Hf5NiSb3 [P6_3/mcm, No. 193]
functional: r2SCAN
calculated band-gap energy: 0.00 eV

Cs2LiSbS4 [C2]
functional: PBE
net magnetic moment μ: 0.00 μB per atom

LiLuGa4 [P-6m2, No. 187]
functional: r2SCAN
atomic volume: 17.9 A^3/atom

RbAgSe [P4/nmm, No. 129]
functional: HSE06
calculated band-gap energy: 1.39 eV

Li2Pd3O7 [P3, No. 143]
functional: r2SCAN
heat of formation: -0.90 eV per atom

BaGe2P2 [I4_1/amd, No. 141]
functional: HSE06
calculated band-gap energy: 0.78 eV

RbKNa4P2 [P4/mmm]
functional: HSE06
calculated band-gap energy: 1.65 eV

MoF4 [Fmmm, No. 69]
functional: r2SCAN+U
atomic volume: 13.0 A^3/atom

chalcopyrite AgInS2 [I-42d, No. 122]
functional: HSEsol
atomic volume: 23.9 A^3/atom
measured: volume 24.16 Å³/atom (diffraction)

NaOH·2H2O [P4mm, No. 99]
functional: r2SCAN+rVV10
crystal density: 1.71 g/cm^3
energy relative to competing phases: 28 meV per atom
cohesive energy: 3.57 eV per atom

LiVO2F2 [I4_1md, No. 109]
functional: r2SCAN+rVV10
atomic volume: 10.4 A^3/atom

HfTaGe [P4/nmm, No. 129]
functional: PBE
calculated band-gap energy: 0.00 eV

Cs2NiO3 [Cmc2_1, No. 36]
functional: r2SCAN+rVV10
net magnetic moment μ: 0.67 μB per atom

Li5Mn3O8 [C2/m, No. 12]
functional: r2SCAN+U
crystal density: 4.00 g/cm^3
energy relative to competing phases: 43 meV per atom

CoMn(TeO3)2 [Cm, No. 8]
functional: r2SCAN+U
heat of formation: -1.37 eV per atom

TiNiAs [P-62m, No. 189]
functional: r2SCAN
largest local moment: 0.59 μ_B
saturation magnetic polarisation J_s: 0.00 T
spin polarization ratio at the Fermi energy (absolute value): 0.0 %
energy advantage of parallel spin alignment over the best alternative arrangement: -21 meV per magnetic atom